First-principles data

Y3Co2Zn intermetallic (space group No. 123) / HISS / volume 22 Å³/atom
CaGeO3 (space group No. 148) / DFT-LDA / volume 11 Å³/atom [observed: CaGeO3 (Pnma): volume 10.32 Å³/atom (diffraction)]
lithium mercury indium telluride Li3Hg2In3Te8 (space group No. 81) / SCAN+rVV10 (remark: doubtful: it includes the strain energy of another functional's geometry) / formation energy -0.6 eV/atom
hexagonal delafossite ScCuO2 / HSE06 hybrid DFT / calculated smallest direct gap 3.741 eV [observed: ScCuO2 (3-layer polytype, R-3m): optical gap 3.88 eV (powder, UV-vis absorption spectra)]